{"formula": "In2Al6N4Sb3As", "sg": "#8", "case": "on the lattice of Ga2Al6N4Sb3As", "xc": "DFT-PBEsol", "nearest-neighbor distance averaged over all atoms [Å]": 2.132, "average nearest-neighbor distance at the 2-coordinate In site [Å]": 2.523}
{"formula": "MgSc3Se", "sg": "Cmcm", "xc": "DFT-PBEsol", "remark": "doubtful: the average over energy may be far from the value at the Fermi level itself, and can even change the other way", "mean density of states in a window of roughly ±0.2 eV centred on E_F [states/eV per atom]": 0.905}
{"formula": "ZrW2NbC4", "sg": "#12", "case": "+2.4% biaxial strain in the (001) plane", "xc": "AM05", "mean density of states in a window of roughly ±0.2 eV centred on E_F [states/eV per atom]": 0.307}
{"formula": "Zn2InSb2", "sg": "#139", "case": "+2.4% biaxial strain in the (110) plane", "xc": "LDA (VWN)", "mean density of states in a window of roughly ±0.2 eV centred on E_F [states/eV per atom]": 0.325}
{"formula": "RuAl2", "sg": "#63", "experimental value": "RuAl2 (Fddd): band gap 0.3 eV (polycrystal, 95% dense, Arrhenius fit of resistivity above 500 K)", "xc": "HISS", "calculated E_gap [eV]": 0.00}
{"formula": "C6FI2N3O6", "sg": "#5", "case": "at 1 GPa", "xc": "r2SCAN+D3(BJ)", "remark": "doubtful", "average electron effective mass [mₑ]": 4.21}
{"formula": "C10H14O4Pt", "sg": "#2", "case": "-1.6% biaxial strain in the (001) plane", "xc": "rVV10", "remark": "doubtful", "hole effective mass (harmonic mean over directions) [mₑ]": 2.023}
{"formula": "CsCuBr3 (cesium tribromocuprate(II))", "sg": "#139", "experimental value": "CsCuBr3 (C2221): volume 30.98 Å³/atom (diffraction)", "xc": "DFT-PBEsol", "average volume per atom [Å³/atom]": 29.1}